{"compound": "Cu2SrSnSe4", "space_group": "I-42m", "system": "under 2 GPa", "method": "PBEsol", "mean atomic volume [Å³/atom]": 23.0}
{"compound": "Mg3Cu4In", "space_group": "I4/mmm", "method": "PBEsol+D3(BJ)", "average DOS within approximately ±0.2 eV of the Fermi level [states/eV per atom]": 0.235}
{"compound": "BaSrCeFeO6", "space_group": "F-43m", "method": "r2SCAN", "average DOS within approximately ±0.2 eV of the Fermi level [states/eV per atom]": 0.522, "spin polarisation of the electronic states near the Fermi level [%]": -100, "largest on-site spin moment [μB]": 1.860}
{"compound": "SrSnO3", "space_group": "Imma", "system": "+1.2% uniaxial strain along [010]", "method": "PBEsol+D3(BJ)", "theoretical energy gap [eV]": 1.66, "lab value": "unstrained SrSnO3 (Pnma): band gap = 3.93 eV"}
{"compound": "delafossite LaCuO2", "system": "-0.8% biaxial strain parallel to (10-10)", "method": "r2SCAN", "mean atomic volume [Å³/atom]": 17.9, "lab value": "unstrained LaCuO2 (R-3m): volume = 18.10 Å³/atom (diffraction)"}
{"compound": "chalcopyrite AgAlS2", "space_group": "I-42d", "system": "at 3 GPa", "method": "LDA", "mean atomic volume [Å³/atom]": 19.4, "lab value": "AgAlS2 (I-42d) at ambient pressure: volume = 20.80 Å³/atom (diffraction)"}
{"compound": "C4H4N8", "space_group": "P21/c", "system": "under 6 GPa", "method": "LDA", "average electron effective mass [m_0]": 1.27}
{"compound": "NaBaHgBi", "space_group": "F-43m", "system": "+1% biaxial strain parallel to (111)", "method": "QSGW", "theoretical energy gap [eV]": 1.29}
{"compound": "CoFe7", "space_group": "Fm-3m", "method": "MEAM (force field)", "G_Hill [GPa]": 52.97, "Hill Young's modulus EH [GPa]": 145.2, "elastic constant C11 [GPa]": 217.6, "elastic constant C12 [GPa]": 172.0, "elastic constant C44 [GPa]": 92.05, "Hill-averaged Poisson ratio": 0.371}
{"compound": "FeNiAu2", "space_group": "P4mm", "method": "PBEsol", "orbital moment m_orb of the most strongly magnetic element [μB]": 0.062}
{"compound": "ordered Pb2SnS0.5Te2.5", "space_group": "P3m1", "method": "MACE-MPA-0 (machine-learned potential)", "mean atomic volume [Å³/atom]": 33.2}
{"compound": "Rb2TaBr6", "space_group": "Fm-3m", "system": "cell parameters taken from K2TaBr6", "method": "r2SCAN", "mean nearest-neighbour (NN) spacing [angstrom]": 2.814, "mean distance between the rubidium site and the 12 closest atoms [angstrom]": 3.704}